* 2H-silicon carbide [P63mc], -2.25% (10-10) biaxial strain, out-of-plane dimension fixed: EDIP (force field) total energy per atom referenced to zero strain 18.48 meV atom⁻¹, mean biaxial stress (tension positive) -13.08 GPa
* zinc-blende AlAs [F-43m]: PET-OMAD-S+D3(BJ) (machine-learned potential) average volume per atom 22 Å^3/atom; vs experiment: volume = 22.67 Å³/atom (diffraction)
* NaZnP [F-43m]: HSE06@PBE theoretical smallest direct gap 1.435 eV
* magnesium germanium nitride [R3m], -0.75% (0001) biaxial strain: DFT-PBE average volume per atom 12 Å^3/atom
* MoCoAgCu [F-43m]: PET-OMat-S (machine-learned potential) lowest optical phonon frequency at Γ (imaginary shown as negative) 160.6 1/cm
* delafossite copper gallium oxide [R-3m], +1.2% (0001) biaxial strain: PET-OMat-S (machine-learned potential) average volume per atom 12 Å^3/atom; vs experiment: unstrained CuGaO2 (R-3m): volume = 11.32 Å³/atom (diffraction)
* w-aluminum nitride, +1% (0001) biaxial strain: DFT-PBEsol (remark: without LO-TO splitting) ω_max(Γ) 706 1/cm; vs experiment: AlN (F-43m): highest zone-centre phonon = 646 cm⁻¹ (film, infrared spectroscopic ellipsometry)
* cubic tantalum carbide: DFT-r2SCAN average volume per atom 11 Å^3/atom; vs experiment: volume = 11.04 Å³/atom (diffraction)